First-principles data

Ca6S5 in C2/m, no. 12 by PET-MAD-S 1.6+D3(BJ) (machine-learned potential) => volume per atom 24.5 Å^3/atom
C4MoSiW2 in P3m1, no. 156 by GGA-PBEsol => volume per atom 12.0 Å^3/atom
Ge4Si3Ta in P-43m, no. 215 by vdW-DF => volume per atom 24.6 Å^3/atom
MgS in F-43m by TM => volume per atom 22.4 Å^3/atom [measured: MgS (Fm-3m): volume = 17.61 Å³/atom (diffraction)]